First-principles data

Within PBEsol, a freestanding sheet of Mo2ReS5Se is found to have a formation energy per atom of -0.73 eV atom⁻¹.
Within PW91, Ca substituting for Ba in Ba2HfZrO6 in P4/mmm (1 in 6) (remark: doubtful: it includes the strain energy of another functional's geometry) is found to have an energy of substitution of 0.80 eV.
Fe2CoNi in P4/mmm, tetragonal was studied in PBE, where its atomic volume equals 11.5 Å^3/atom.
Within HSE06, PbSnSTe(11-20) surface in R3m, rhombohedral (6.5 Å thick film) is found to have an IP of 4.56 eV.
BaIn2Al2(010) surface in Imm2, orthorhombic (7.1 Å thick film) was studied in PBEsol, where its average nearest-neighbor distance ⟨dNN⟩ equals 2.920 angstrom, its z_max − z_min of the slab's atomic positions equals 5.256 angstrom and its minimum atomic pair distance r_min equals 2.696 angstrom.
Within optB88-vdW, CrB-type CaSi(001) surface (11.7 Å thick film) is found to have a work function Φ of 3.64 eV.
Within r2SCAN, Sc2AlIn3N6(010) surface in C2/m, monoclinic (14.3 Å thick film) is found to have an EA of 3.21 eV.
A freestanding sheet of BiBr3 in P-31m, trigonal (2L) was studied in HSE03, where its EA equals 4.23 eV.
ordered In0.5Ga0.5N(010) surface in Pmc21, orthorhombic (17.7 Å thick film) was studied in PBEsol, where its calculated band gap equals 0.41 eV. In the lab, In0.5Ga0.5N (alloy, wurtzite, P63mc) shows a band gap of 1.75 eV (film, 295 K, optical absorption).
Within HSE06@PBE, the (0001) surface of SiGe in P-6m2 (6.5 Å film, hydrogen-capped) is found to have an IP of 4.90 eV.
Within MACE-MPA-0 (machine-learned potential), Eu3Zn6AsP5 in P31m, trigonal is found to have an isotropic shear modulus μ (Hill approximation) of 35.55 GPa, an isotropic Young's modulus in the Voigt–Reuss–Hill (VRH) scheme of 90.12 GPa, a maximum zone-centre phonon frequency ω_max of the modelled cell of 289.4 cm^-1, an excess enthalpy over a mechanical mixture of P-3m1 EuZn2P2 and P-3m1 EuZn2As2 of 2.158 meV atom⁻¹, a ν_VRH of 0.268 and a longitudinal sound velocity vl (polycrystalline) of 4.354 km/s.
Within PBE, a neutral antimony vacancy (VSb) (site 1 of 2) in Ga3AsSb2 in P3m1, trigonal (24-atom cell, μi = μi(pure element)) is found to have an E_f of 2.45 eV.
Within HSE06@PBE, SnGe3Si2N8 in Imm2 is found to have a calculated largest energy gap near the Fermi level of 3.574 eV and a calculated energy gap between occupied and unoccupied states of 3.574 eV.
MoVS4 in P-6m2, hexagonal was studied in HSEsol, where its largest atomic spin magnetic moment equals 0.972 μ_B.
Within PBEsol, a neutral Hf vacancy in a sheet of HfSe2 (36-atom cell) is found to have a work function Φ of 5.98 eV.
ordered Si0.125Ge0.875 in P-43m, cubic was studied in GFN1-xTB (tight binding), where its atomic volume equals 24.0 Å^3/atom.